Computed values

RPBE run on NbSi₂C₃(112̄0) slab [P3m1], 9.4 Å thick film (remark: doubtful: it includes the strain energy of another functional's geometry) finished: surface energy σ = 1.70 J/m^2
PET-OMAD-S (machine-learned potential) run on FeNiB2 [Pmc21], (010) surface, 3.9 Å film finished: surface energy σ = 2.88 J/m^2
PBE run on MnFeAlGaF10 [Cm] finished: mean atomic volume = 13.0 Å³ per atom
PBEsol run on PtCuSn2, (10-10) film, about 11 Å thick, with Pb for the outermost Sn finished: N(E) within ~0.2 eV of EF = 0.464 states/eV per atom
PBE run on Nb₂WMo(010) slab [Cmm2], 6.9 Å thick film finished: surface energy σ = 2.69 J/m^2
MACE-MPA-0 (machine-learned potential) run on Fe₂PtNi₉ [P4/mmm] finished: K0 = 212 GPa
LDA run on HfZrS3Te [Cm], sheet, 1 layer (remark: doubtful) finished: N(E) within ~0.2 eV of EF = 0.123 states/eV per atom
PBEsol+D3(BJ) run on Ge₃Si₃N₈ [Pm], neutral vacant N site (Va_N) (site 6 of 8), 28-site supercell, all Δμ = 0 relative to the elemental phases (remark: doubtful: it includes the strain energy of another functional's geometry) finished: E_f = 3.28 eV
PBE+D3(BJ) run on zinc-blende CdSe [F-43m] finished: highest Γ-point phonon frequency of the simulation cell = 184.8 1/cm
LDA run on Td-WTe₂, 2D form, 2-layer slab finished: work function Φ = 4.62 eV; vs experiment: WTe2 (Pmn21): work function = 4.9 eV ((001) face, laser ARPES)
PBEsol run on rock-salt YSe [Fm-3m], (001) surface, 11.4 Å film finished: N(E) within ~0.2 eV of EF = 0.510 states/eV per atom
LDA run on SrAuSi₃ [I4mm], (001) biaxial strain ε∥ = +0.75%, ordered-cell indexing finished: N(E) within ~0.4 eV of EF = 0.276 states/eV per atom
r2SCAN+rVV10 run on WMoSe₂Te₂ [Pmn2₁], 2D form, 1 monolayer (remark: doubtful) finished: VBM depth below vacuum = 4.61 eV
optB88-vdW run on Cu₄SbAs [P4mm], Ge incorporated on the As sublattice (Ge_As), 1 out of 4 (remark: doubtful: it includes the strain energy of another functional's geometry) finished: substitution energy = 0.04 eV
LDA run on HfZrTi₂Si₈ [Cm] (remark: doubtful: it includes the strain energy of another functional's geometry) finished: ΔHf = -0.67 eV/atom
PBEsol run on TiPtSi(001) slab [Pnma], 14.7 Å thick film finished: work function Φ = 4.34 eV